Computed values

* hexagonal zinc sulfide, (101̄0) in-plane biaxial strain of -0.75%: PBEsol (remark: without LO-TO splitting) highest optical phonon frequency at Γ 342 1/cm; vs experiment: unstrained ZnS (F-43m): highest zone-centre phonon = 276.9 cm⁻¹ (inelastic neutron scattering at room temperature)
* Al3BN4 (Cmc21): PET-OMat-S+D3(BJ) (machine-learned potential) volume per atom 9 Å³/atom
* WSSe, free-standing 2D crystal: HSEsol theoretical band gap 2.4 eV
* GaSbAs₂ (P4̄m2): PBEsol theoretical density 5.172 g/cm³, average nearest-neighbor distance 2.550 Å, cell length a 4.083 Å, lattice parameter c 6.572 Å, average distance from the Sb site to its 4 nearest neighbors 2.785 Å
* Nb₅HfN₆ (C2/m), uniaxial [100] strain of -3.6%: RPBE DOS within ~0.4 eV of E_F 0.340 states/eV per atom
* L10 GaTi (P4/mmm), uniaxial [001] strain of -1.2%: r2SCAN volume per atom 15 Å³/atom
* In₂PI (R3m): HSE06@PBE theoretical band gap 1.2 eV
* ordered InP₀.₅Sb₀.₅ (P3m1), uniaxial [0001] strain of +1.5%: LDA theoretical band gap 0.0 eV